{"compound": "ordered HfGeSe₀.₇₅S₀.₂₅", "space_group": "I4mm", "method": "r2SCAN", "crystallographic density Dx [g/cm³]": 9.536, "mean nearest-neighbor separation [angstrom]": 2.715, "a-axis length [angstrom]": 5.219, "unit-cell parameter c [angstrom]": 16.28, "average distance from Se to its 5 nearest neighbors [angstrom]": 2.803, "average distance from S to its 5 nearest neighbors [angstrom]": 2.795}
{"compound": "Sr₂TeI₂", "space_group": "P3̄m1", "method": "rVV10", "C13 [GPa]": 13.49, "C33 [GPa]": 25.02, "C44 [GPa]": 9.10, "νH": 0.290}
{"compound": "ordered GaAs₀.₈₇₅Sb₀.₁₂₅", "space_group": "P4̄m2", "method": "r2SCANh", "computed bandgap [eV]": 1.2}
{"compound": "zirconium orthogermanate", "space_group": "I4₁md", "method": "LDA", "mean atomic volume [A^3/atom]": 11, "expt.": "ZrGeO4 (I41/a): volume 10.41 Å³/atom (diffraction)"}
{"compound": "ordered MgTe₀.₇₅S₀.₂₅", "space_group": "Cm", "method": "r2SCAN", "electron effective mass [m0]": 0.29}
{"compound": "Sr₃Ba₃AsP₂Br₃", "space_group": "Cm", "method": "r2SCAN", "average distance from P to its 6 nearest neighbors [angstrom]": 3.101, "average distance from As to its 6 nearest neighbors [angstrom]": 3.148}
{"compound": "HfTi3N4", "space_group": "Pmmm", "method": "LDA (VWN)", "DOS near EF (about ±0.2 eV) [states/eV per atom]": 0.391}
{"compound": "ordered ZnSe₀.₁₂₅Te₀.₈₇₅", "space_group": "P4̄m2", "method": "Stillinger-Weber (force field)", "Hill shear modulus [GPa]": 22.75, "VRH-averaged elastic modulus E [GPa]": 60.32, "C11 [GPa]": 94.05, "C12 [GPa]": 37.17, "C13 [GPa]": 44.38, "C33 [GPa]": 79.52}